{"compound": "Pd3Co6Mn2V", "space_group": "R-3m", "method": "GGA-PBE", "volume [Å³ per atom]": 12.5}
{"compound": "Ti3NbO8", "space_group": "C2/m", "system": "-2% biaxial strain in the (001) plane", "method": "PET-OMat-S (machine-learned potential)", "volume [Å³ per atom]": 10.9}
{"compound": "VTiGe2", "space_group": "R-3m", "method": "GGA-PBE", "volume [Å³ per atom]": 16.6}
{"compound": "wurtzite ZnS", "space_group": "P63mc", "method": "revPBE", "volume [Å³ per atom]": 20.8, "experiment": "volume = 19.81 Å³/atom (diffraction)"}
{"compound": "Si3GeSn2", "space_group": "P3m1", "method": "r²SCAN", "volume [Å³ per atom]": 24.9}
{"compound": "AlGaN2", "space_group": "Pm", "method": "SevenNet-0+D3(BJ) (machine-learned potential)", "volume [Å³ per atom]": 11.0}
{"compound": "Zr3HfO8", "space_group": "Pmm2", "method": "PET-OMat-S (machine-learned potential)", "volume [Å³ per atom]": 21.3}
{"compound": "rocksalt hafnium(IV) carbide", "space_group": "Fm-3m", "system": "+1% uniaxial strain along [001]", "method": "GGA-PBE", "volume [Å³ per atom]": 12.6}
{"compound": "Ni4CoSi10", "space_group": "I4/m", "system": "-1% biaxial strain in the (001) plane", "method": "GGA-PBEsol", "volume [Å³ per atom]": 12.7}
{"compound": "Zn2SSe", "space_group": "R3m", "system": "+2.25% uniaxial strain along [1-100]", "method": "PET-OMAD-S+D3(BJ) (machine-learned potential)", "volume [Å³ per atom]": 20.3}
{"compound": "TaTiC2", "space_group": "P4/mmm", "method": "r²SCAN", "volume [Å³ per atom]": 10.7}
{"compound": "iron palladium", "space_group": "Pm-3m", "method": "PET-OMat-S (machine-learned potential)", "remark": "not the ground state", "volume [Å³ per atom]": 14.1}
{"compound": "HgCd6PbSe8", "space_group": "Pm", "method": "GGA-PBEsol", "volume [Å³ per atom]": 29.5}
{"compound": "SnAu2InAg", "space_group": "P3m1", "method": "GGA-PBE", "volume [Å³ per atom]": 22.6}
{"compound": "SiGe", "space_group": "Pmm2", "system": "+2.4% biaxial strain in the (001) plane", "method": "vdW-DF", "volume [Å³ per atom]": 24.1}
{"compound": "CdSiN2", "space_group": "P-6m2", "method": "LDA", "volume [Å³ per atom]": 13.5}
{"compound": "β-caesium chloride", "system": "-2% biaxial strain in the (001) plane", "method": "GGA-PBEsol", "volume [Å³ per atom]": 39.7, "experiment": "unstrained CsCl (Fm-3m): volume = 43.24 Å³/atom (diffraction)"}
{"compound": "niobium monoarsenide", "space_group": "I41md", "system": "-2% biaxial strain in the (001) plane", "method": "PET-OMAD-S (machine-learned potential)", "volume [Å³ per atom]": 16.9, "experiment": "unstrained NbAs (I41md): volume = 17.39 Å³/atom (diffraction)"}
{"compound": "Cu5Pd", "space_group": "C2/m", "method": "GGA-PBE", "volume [Å³ per atom]": 12.7}
{"compound": "NbRuBa2O6", "space_group": "P4/mmm", "system": "at 1.5 GPa", "method": "SevenNet-0 (machine-learned potential)", "volume [Å³ per atom]": 13.8}
{"compound": "HfTiN2", "space_group": "C2/m", "method": "SevenNet-l3i5 (machine-learned potential)", "volume [Å³ per atom]": 10.8}
{"compound": "TiGeSi", "space_group": "F222", "method": "GGA-PBE", "volume [Å³ per atom]": 15.2}
{"compound": "WZr3Ge3Si5", "space_group": "P2", "method": "r²SCAN", "volume [Å³ per atom]": 16.2}
{"compound": "Ge4SnSiN8", "space_group": "R3m", "system": "+1% biaxial strain in the (0001) plane", "method": "revPBE", "volume [Å³ per atom]": 10.8}